{"formula": "(110)-oriented zinc-blende boron monophosphide surface", "sg": "F-43m", "case": "film 4.8 angstroms in thickness", "xc": "PBE+D3(BJ)", "remark": "doubtful: it includes the strain energy of another functional's geometry", "surface energy [J/m²]": 2.42}
{"formula": "(001)-oriented rock-salt burnt lime surface", "case": "film 19.4 angstroms in thickness", "xc": "HSE06@PBE", "theoretical band gap [eV]": 4.33, "experimental value": "bulk CaO (Fm-3m): band gap = 7.0 eV"}
{"formula": "Al4SiO8", "sg": "C2/m", "xc": "SevenNet-0 (machine-learned potential)", "lowest optical phonon at the zone centre (negative if imaginary) [cm⁻¹]": 165.5}
{"formula": "TiCoNiSi3", "sg": "R3m", "case": "Sc(Ti), -1% biaxial strain in the (0001) plane (indexed on the ordered cell), 1 in 4", "xc": "LAK", "density of states within about 0.4 eV of the Fermi level [states/eV per atom]": 0.405}
{"formula": "Ga2AlN2As", "sg": "P3m1", "xc": "GGA-PBEsol", "density of states within about 0.4 eV of the Fermi level [states/eV per atom]": 0.180}
{"formula": "LaYTa2O8", "sg": "P2", "xc": "GGA-PBEsol", "lattice constant a [Å]": 5.198, "lattice constant b [Å]": 5.553, "lattice constant c [Å]": 5.378}
{"formula": "TaMoAs2I2", "sg": "Cm", "xc": "rev-vdW-DF2", "remark": "doubtful", "density of states within about 0.2 eV of the Fermi level [states/eV per atom]": 0.387}
{"formula": "(11-20)-oriented VSiC2 surface", "sg": "R3m", "case": "film 9.3 angstroms in thickness", "xc": "GGA-PBE", "density of states within about 0.2 eV of the Fermi level [states/eV per atom]": 0.437}
{"formula": "cadmium metavanadate (CdV2O6)", "sg": "C2/m", "case": "(010)-oriented surface, film 5.4 angstroms in thickness", "xc": "r²SCAN", "mean distance to the nearest neighbour [Å]": 1.744, "distance between the film's outermost nuclei [Å]": 5.285, "shortest distance between two atoms [Å]": 1.634}
{"formula": "(100)-oriented In2GaP3 surface", "sg": "Imm2", "case": "film 6.1 angstroms in thickness", "xc": "GGA-PBE", "electron affinity [eV]": 4.73}
{"formula": "BN", "sg": "P-6m2", "xc": "optB88-vdW", "theoretical smallest direct gap [eV]": 4.328, "experimental value": "BN (hexagonal (h-BN), P63/mmc): smallest direct gap = 6.4 eV (film, 300 K, photocurrent spectroscopy)"}
{"formula": "galena (PbS)", "sg": "Fm-3m", "case": "(001) surface, 11.9 Å film", "xc": "WC", "electron affinity [eV]": 3.11, "experimental value": "PbS (Fm-3m): electron affinity = 4.6 eV (300 K)"}